First-principles data

[HSE06 hybrid DFT] B19 MoRh: mean atomic volume = 14.2 Å3/atom
[r2SCAN meta-GGA] tetragonal Ti₃RuPd₄ (P4/mmm, tetragonal): mean atomic volume = 15.0 Å3/atom
[DFT (PBEsol)] ZnInGe3 (Cm): E_form = 0.15 eV per atom
[DFT (PBEsol)] orthorhombic ordered Ga₀.₈Al₀.₂P₀.₈As₀.₂ (Imm2, orthorhombic), +1.6% biaxial strain in the (010) plane: calculated E_g = 1.19 eV
[r2SCAN meta-GGA] orthorhombic CaCoOS (Cmc2₁, orthorhombic): E_form = -1.89 eV per atom
[DFT-LDA] α-cristobalite SiO2 (P41212), -1% biaxial strain in the (100) plane: calculated minimum direct band gap = 5.816 eV [experiment: unstrained SiO2 (P42/mnm): optical gap = 8.75 eV (single crystal, 290 K, optical absorption threshold)]
[r²SCAN+rVV10] monoclinic MnCoP₄ (P2/m, monoclinic) (remark: doubtful: it includes the strain energy of another functional's geometry): E_form = -0.50 eV per atom
[DFT (PBEsol)] rhombohedral NaLi₂BiBr₆ (R3̄, rhombohedral), +2.25% biaxial strain in the (0001) plane, other dimensions held: static dielectric constant = 11.5
[HSE06 hybrid DFT] tetragonal ordered Cs₀.₅K₀.₅GaPb (P4mm, tetragonal) (remark: doubtful: it relaxed to a cell whose proportions differ from the given one's by over 8%): DOS near E_F (about ±0.2 eV) = 0.176 states/eV per atom
[r2SCAN meta-GGA] ScInN2 (I41/amd): a-axis lattice constant = 4.604 Å, unit cell dimension c = 9.136 Å, mass density = 6.440 g/cm³, mean NN distance = 2.249 Å, shortest bond length from In to its first coordination sphere = 2.303 Å, distance from In to its farthest first-shell neighbor = 2.337 Å
[DFT (PBEsol)] orthorhombic NbMo₂Al₉ (Fmmm, orthorhombic): E_form = -0.32 eV per atom
[r2SCAN meta-GGA] tetragonal TiNbAu (P4/nmm, tetragonal): a-axis lattice constant = 3.333 Å, unit cell dimension c = 9.306 Å, mass density = 10.85 g/cm³, mean NN distance = 2.764 Å
[HSE06 hybrid DFT] tetragonal Ag₂YGaSe₄ (I4̄, tetragonal): calculated minimum direct band gap = 2.318 eV
[r2SCAN meta-GGA] tetragonal SrFeCoSi₂ (I4̄m2, tetragonal): E_form = -0.34 eV per atom
[DFT-LDA] monoclinic ordered In₀.₇₅Al₀.₂₅Sb₀.₇₅As₀.₂₅ (Cm, monoclinic), -1.5% uniaxial strain along [100]: mean atomic volume = 30.5 Å3/atom
[SCAN+rVV10] monoclinic In₂BaCl₂Br₂ (C2/m, monoclinic): calculated E_g = 2.63 eV
[HSE06+D3] orthorhombic SiSSe (Ima2, orthorhombic), at 2 GPa: calculated E_g = 3.03 eV
[HSE06 hybrid DFT] tetragonal Tl₂SBr₅Cl (I4mm, tetragonal): mean atomic volume = 30.9 Å3/atom
[mBEEF] tetragonal niobium digermanide (NbGe₂) (I4/mmm, tetragonal): E_form = -0.32 eV per atom [experiment: NbGe2 (hexagonal, P6222): formation enthalpy = -0.301 eV/atom (298 K, derived from disproportionation temperature and thermodynamic data)]
[DFT (PBEsol)] tetragonal lithia (Li₂O) (P4₂/mnm, tetragonal), +2% biaxial strain in the (001) plane (remark: doubtful): orientation-averaged phonon thermal conductivity at room temperature = 18.73 W m-1 K-1, average lattice thermal conductivity of the isotopically pure crystal at room temperature = 19.39 W m-1 K-1
[r2SCAN meta-GGA] 9R perovskite barium metasilicate, -4.5% uniaxial strain along [1-100]: calculated E_g = 4.58 eV
[HSE06 hybrid DFT] orthorhombic ordered Ga₀.₅Al₀.₅BP₂ (Amm2, orthorhombic): calculated minimum direct band gap = 1.424 eV
[HSE06 hybrid DFT] zinc blende cadmium(II) oxide: calculated minimum direct band gap = 0.991 eV [experiment: CdO (rocksalt, Fm-3m): smallest direct gap = 2.3 eV (optical band gap)]
[PET-OMat-S (machine-learned potential)] hexagonal Si₃As₄ (P6₃/m, hexagonal): lowest zone-center optical phonon frequency (negative if imaginary) = -86.69 cm-1
[PET-OMat-S (machine-learned potential)] rhombohedral FeSnF₆ (R3̄, rhombohedral) (remark: without LO-TO splitting): highest-frequency Γ mode without LO–TO splitting = 562 cm-1
[LC-ωPBE] rhombohedral CsRbHCl (R3m, rhombohedral), +1.6% biaxial strain in the (0001) plane, other dimensions held: calculated E_g = 9.33 eV
[DFT-LDA] HgGaAlS3Se (P1), -3% biaxial strain in the (010) plane, other dimensions held: E_strain = 15.42 meV/atom, average in-plane stress (tensile positive) = -3.874 GPa
[r2SCAN meta-GGA] Cd3Hg2S5 (R3m) (remark: doubtful): orientation-averaged phonon thermal conductivity at room temperature = 1.538 W m-1 K-1, κ_L (⊥ c, 300 K) = 1.898 W m-1 K-1, average lattice thermal conductivity of the isotopically pure crystal at room temperature = 1.563 W m-1 K-1
[MACE-MPA-0 (machine-learned potential)] orthorhombic W₂Cr₃Fe (Amm2, orthorhombic): mean atomic volume = 13.2 Å3/atom
[N12] LuTaO4 (I41/a): hole effective mass (harmonic mean over directions) = 2.085 m₀
[r2SCAN meta-GGA] Zr2Sn (P4/nmm): a-axis lattice constant = 4.139 Å, unit cell dimension c = 8.055 Å, mass density = 7.247 g/cm³, mean NN distance = 2.946 Å, average distance d_avg from Sn to the 9 nearest atoms = 3.012 Å
[MACE-MPA-0 (machine-learned potential)] SnGe3Si6 (I-4m2): lowest zone-center optical phonon frequency (negative if imaginary) = 65.08 cm-1